Computed values

| formula | symmetry | system | theory | remark | result | expt. |
|---|---|---|---|---|---|---|
| C14H16Cu2N8S4 | No. 2 | at 2 GPa | PBEsol+DMFT | - | maximum long-time d-shell magnetic moment in the paramagnetic phase 0.096 Bohr magnetons; maximum short-time (τ = 0) d-shell moment 0.428 Bohr magnetons | - |
| Cu2GeTe3 | Immm | - | PBEsol | - | heat of formation 0.00 eV per atom | Cu2GeTe3 (phase not stated): formation enthalpy -92 kJ/mol, or -0.159 eV/atom (298 K, EMF) |
| intermetallic Ru3Ag2Co2 | No. 12 | - | r²SCAN | - | net magnetization 0.70 μB/atom | - |
| FeIr6Cu | P4/mmm | on the lattice of FePt6Cu | LDA | - | net magnetization 0.00 μB/atom | - |
| intermetallic Fe3PdNi12 | No. 123 | - | HSE06 | - | calculated VBM–CBM gap 0.00 eV | - |
| Ga6AlPSb6 | No. 44 | -3% biaxial strain in the (001) plane, other dimensions held | PBEsol | - | directionally averaged hole effective mass (harmonic mean) 0.174 m₀; energy difference ΔE with respect to the unstrained lattice 21.03 meV per atom; average in-plane stress (tensile positive) -4.422 GPa | - |
| 2H-NbSe2 | P63/mmc | +1% uniaxial strain along [11-20] | HSE06+D3(BJ) | - | N(E) within ~0.2 eV of EF 0.737 states/eV per atom; energy difference ΔE with respect to the unstrained lattice 0.684 meV per atom; uniaxial stress (+ tensile, − compressive) 1.314 GPa | - |
| V2B (vanadium boride) | No. 140 | - | PBEsol | - | atomic volume 10.3 Å3/atom | - |
| Cs2Hg2Br2I3Cl | No. 6 | +1.6% uniaxial strain along [001] | HSE06 | doubtful: it relaxed to a cell whose proportions differ from the given one's by over 8% | calculated direct band gap 3.322 eV; directionally averaged hole effective mass (harmonic mean) 1.680 m₀; energy difference ΔE with respect to the unstrained lattice 2.322 meV per atom; uniaxial stress (+ tensile, − compressive) 0.107 GPa | - |
| FeNiF6 | R-3 | at 2 GPa | r²SCAN | - | (V − V0)/V0 -5.028 % | - |
| SrCdSCl2 | No. 10 | - | SOGGA11-X | - | calculated direct band gap 4.604 eV | - |
| CsGeBiI6 | No. 149 | - | vdW-DF-C09 | doubtful: it relaxed to a cell whose proportions differ from the given one's by over 8% | atomic volume 46.8 Å3/atom | - |
| CuMoO4 (copper molybdenum oxide) | No. 63 | +2.4% uniaxial strain along [100], other dimensions held | HSE03 | - | calculated VBM–CBM gap 3.13 eV | - |
| TiNAt | Pmmn | - | PET-MAD-S 1.6+D3(BJ) (machine-learned potential) | - | atomic volume 21.3 Å3/atom | - |
| BaTlO6I | P312 | - | PBEsol | - | stiffness matrix element C33 82.62 GPa; stiffness matrix element C44 30.28 GPa; Voigt-Reuss-Hill Poisson ratio ν_VRH 0.335; speed of sound (longitudinal, polycrystalline) 4.290 km s⁻¹; S-wave velocity of the polycrystalline material 2.138 km s⁻¹; Debye characteristic temperature from elastic data 280.1 K | - |
| Na2MgSnS4 | I-42m | - | r²SCAN | - | wavenumber of the lowest-lying optical phonon at the Brillouin zone centre (negative if imaginary) 51.84 1/cm | - |
| MgHg2Zn3Te6 | P3m1 | - | HSE06 | - | effective mass of electrons 0.09 m₀ | - |
| CsMgF3 | Pm-3m | started as I4/mcm | RPA@r2SCAN | - | heat of formation -3.46 eV per atom | - |
| ZrCrSb (zirconium chromium antimonide) | No. 62 | - | PBEsol | - | compression modulus 123 GPa | - |
| IrO2 (iridium oxide) | No. 136 | - | HISS | - | N(E) within ~0.2 eV of EF 0.360 states/eV per atom | - |
| InGa4P2Sb3 | Imm2 | - | revTPSS | - | N(E) within ~0.2 eV of EF 0.022 states/eV per atom | - |
| beta-Lu2Si2O7 | - | at 3 GPa | HSE06 | - | calculated VBM–CBM gap 6.58 eV | Lu2Si2O7 (C2/m) at ambient pressure: optical gap 7.15 eV (10 K, exciton peak in synchrotron VUV luminescence excitation) |
| CuZnHgBTe4 | I-4 | - | PBEsol | - | calculated direct band gap 0.335 eV | - |
| C10H16O5 | P1 | at 2 GPa | rVV10 | - | wavenumber of the lowest-lying optical phonon at the Brillouin zone centre (negative if imaginary) 77.40 1/cm | - |
| cubic perovskite PbVO3 | - | - | mBEEF | - | N(E) within ~0.2 eV of EF 0.317 states/eV per atom; near-EF spin polarization 100 %; largest atomic spin magnetic moment 1.127 Bohr magnetons | - |
| K2ZrTiO6 (potassium zirconium titanium oxide) | No. 8 | +1.6% uniaxial strain along [100] | WC | - | calculated direct band gap 2.410 eV | - |
| Hf3S5Te | No. 156 | - | TM | - | N(E) within ~0.2 eV of EF 0.203 states/eV per atom | - |
| CdSe (cadmium selenide) | No. 166 | - | M06-SX | - | effective mass of electrons 0.12 m₀ | CdSe (P63mc): electron mass 0.13 m_e (at Γ) |
| Ga3AlPAs3 | No. 156 | - | r²SCAN | - | compression modulus 77 GPa | - |
| intermetallic Ni5In3 | No. 65 | -0.8% biaxial strain in the (010) plane | PBEsol | - | atomic volume 13.6 Å3/atom | - |
| Ti5Ge | P-62m | - | r²SCAN | - | lattice parameter a 4.997 Å; lattice constant c 4.575 Å; mass density 5.235 g cm⁻³; average nearest-neighbor distance 2.764 Å | - |
| C8H12O4 | P-1 | at 8 GPa | optB88-vdW | - | directionally averaged hole effective mass (harmonic mean) 2.033 m₀ | - |